Calculated properties

Crystal & Space group & Case & Theory & Remark & Result & observed \\
\hline
Ag$_2$GeS$_3$ & #36 & - & DD-r2SCANH & - & computed band gap 1.73 eV & band gap 2.04 eV (powder, UV-vis diffuse reflectance) \\
GeSc$_2$Se$_4$ & #160 & As at the Se position (site 1 of 4), sublattice concentration 1/16 & MS-PBEl & doubtful: it includes the strain energy of another functional's geometry & substitution energy 1.25 eV & - \\